Formula, Symmetry, Case, Method, Result, experiment
Sb2OSe2, C2/m, -, HSE06+D3, magnetization M 0.00 Bohr magnetons per atom, -
BaCuF4, "I4/mcm, no. 140", -, DFT-r2SCAN, atomic volume 16.4 Å^3/atom, BaCuF4 (Cmc21): volume = 14.46 Å³/atom (diffraction)
V5Si3, "I4/mcm, no. 140", (310) surface plane, DFT-r2SCAN, work function 4.30 eV, -
SrNi4Bi12, "Im-3, no. 204", -, OFR2, atomic volume 26.1 Å^3/atom, -